Simulation summary

| Crystal | Space group | Case | Functional | Volume [Å³/atom] | measured |
|---|---|---|---|---|---|
| ThRuBi | F-43m | - | DFT-PBE | 26.3 | - |
| Tc<sub>3</sub>Sb<sub>4</sub>As<sub>3</sub> | Im-3m | - | DFT-r2SCAN | 19.6 | - |
| AgScF<sub>6</sub> | P-1 | - | r²SCAN+rVV10 | 13.3 | - |
| CaSi2 | Cmmm | - | DFT-r2SCAN | 20.7 | CaSi2 (P-3m1): volume 22.25 Å³/atom (diffraction) |
| Cu<sub>2</sub>ZnSiTe<sub>4</sub> | Pmn2<sub>1</sub> | - | DFT-r2SCAN | 26.6 | - |
| Pd<sub>4</sub>HgPb<sub>7</sub> | P-43m | - | DFT-r2SCAN | 25.1 | - |
| Na<sub>2</sub>(BF<sub>4</sub>)(BH<sub>4</sub>) | Amm2 | - | DFT-r2SCAN | 11.1 | - |
| Li4Si2H | Cmmm | - | DFT-r2SCAN | 13.0 | - |
| ScRu<sub>2</sub>Si<sub>2</sub> | Pbcm | treated as non-magnetic | DFT-r2SCAN | 14.6 | - |
| TlRa<sub>2</sub>NbO<sub>6</sub> | Fm-3m | - | DFT-HSE06 | 15.2 | - |
| Ba<sub>3</sub>WO<sub>3</sub>N<sub>2</sub> | I4cm | - | r²SCAN+rVV10 | 18.2 | - |
| Rb<sub>2</sub>Te<sub>3</sub> | Cmc2<sub>1</sub> | - | DFT-r2SCAN | 42.2 | Rb2Te3 (Pnma): volume 40.83 Å³/atom (diffraction) |
| KNaGeF<sub>6</sub> | P312 | - | DFT-r2SCAN | 15.9 | - |
| ordered Ga<sub>0.5</sub>Al<sub>0.5</sub>Br<sub>2</sub> | I4<sub>1</sub>/a | - | r²SCAN+D4 | 31.0 | - |
| Sr<sub>3</sub>Ir<sub>4</sub>Sb<sub>4</sub> | I-43m | - | DFT-PBE | 25.1 | - |
| β-Zn<sub>2</sub>(SeO<sub>3</sub>)Cl<sub>2</sub> | - | - | r²SCAN+D4 | 18.3 | volume 18.55 Å³/atom (123 K, diffraction) |
| PaGeSb | P4/nmm | - | DFT-r2SCAN | 24.4 | - |
| In<sub>5</sub>As<sub>3</sub>S<sub>3</sub> | Pmm2 | - | DFT-HSE06 | 28.8 | - |
| SrAs | P-62m | - | r²SCAN+rVV10 | 30.5 | - |
| niobium tin carbide MAX phase | P6<sub>3</sub>/mmc | - | DFT-r2SCAN | 15.9 | - |
| RaNi2As2 | I4/mmm | - | DFT-r2SCAN | 21.1 | - |
| LiSn3Se4 | Pm-3m | - | r²SCAN+rVV10 | 24.5 | - |
| BaCaNb2O6 | Imm2 | - | DFT-r2SCAN | 13.2 | - |
| PI<sub>3</sub> (phosphorus triiodide) | P6<sub>3</sub>cm | - | r²SCAN+rVV10 | 39.5 | - |
| NaRh<sub>2</sub>P<sub>2</sub> | I4/mmm | - | DFT-r2SCAN | 17.7 | - |
| LiTiIr2 | Cmcm | - | DFT-r2SCAN | 13.4 | - |
| Li<sub>5</sub>Sc<sub>2</sub>TaO<sub>8</sub> | C2 | - | DFT-r2SCAN | 9.7 | - |
| NaGa2 | P6/mmm | - | DFT-PBE | 21.3 | - |
| ThRhSi<sub>3</sub> | I4mm | - | DFT-r2SCAN | 17.6 | - |
| LiAuAl | P6<sub>3</sub>/mmc | - | DFT-r2SCAN | 15.7 | - |
| ScS (scandium monosulfide) | P6<sub>3</sub>/mmc | - | DFT-r2SCAN | 17.8 | ScS (Fm-3m): volume 17.23 Å³/atom (diffraction) |
| Li<sub>2</sub>Si<sub>5</sub>O<sub>11</sub> | P2<sub>1</sub>/c | - | r²SCAN+rVV10 | 13.4 | - |